Simulation summary

Calculations on Pb4HgSe2Te3 (space group R3m) with PBEsol yield a formation energy of -0.3 eV per atom.
Calculations on TiAg2 intermetallic (space group P6/mmm) with PBEsol yield a C13 of 55.22 GPa, a C33 of 283.3 GPa, a C44 of 22.00 GPa, a polarization-averaged intraband plasma energy of 4.715 eV, a Drude plasma frequency for light polarized in the basal plane of 4.198 eV and a c-axis Drude plasma frequency of 5.606 eV.
Calculations on AgInGeO4 (space group I-4) with HSE06 yield a formation energy of -1.3 eV per atom.
With PBEsol, we obtain for Li4IrCu (space group I422) a calculated bandgap of 0.0 eV.
With r²SCAN, we obtain for the cesium rubidium calcium hydride CsRbCaH4 (space group I4mm) (+3% shear strain between [100] and [001]) an E(ε) − E(0) of 0.495 meV/atom and a shear stress of 0.237 GPa.
With PBEsol, we obtain for the titanium molybdenum germanide TiMo5Ge2 (space group P-4m2) a DOS near E_F (about ±0.2 eV) of 0.463 states/eV per atom, a shear modulus (VRH average) of 127.3 GPa, a VRH-averaged elastic modulus E of 324.2 GPa, a C11 of 449.6 GPa, a C12 of 131.9 GPa and a C13 of 136.8 GPa.
Calculations on wurtzite GaN (space group P63mc) (+1% biaxial strain in the (10-10) plane) with WC yield a lowest ω_opt(Γ) (< 0 if imaginary) of 139.0 1/cm.
Calculations on GaAl4N2P3 (space group I-4m2) with r²SCAN (remark: without LO-TO splitting) yield a maximum zone-center phonon frequency (no LO-TO splitting) of 616 1/cm.
With MGGAC, we obtain for SrCoS2O8 (space group C2/m) (on the lattice of BaCoS2O8) a highest spin magnetic moment among all atomic sites of 2.801 μ_B.
Experiment gives BaSnO3 (Pm-3m) a volume of 13.87 Å³/atom (diffraction). With LDA, we obtain for cubic barium stannate a V/N of 14 Å³ per atom.
Calculations on InAlAsSb (space group R3m) with PBEsol yield a formation energy of -0.1 eV per atom.
Calculations on Mg2Cd3STe4 (space group R3m) with HSE06 (remark: without LO-TO splitting) yield a maximum zone-center phonon frequency (no LO-TO splitting) of 301 1/cm.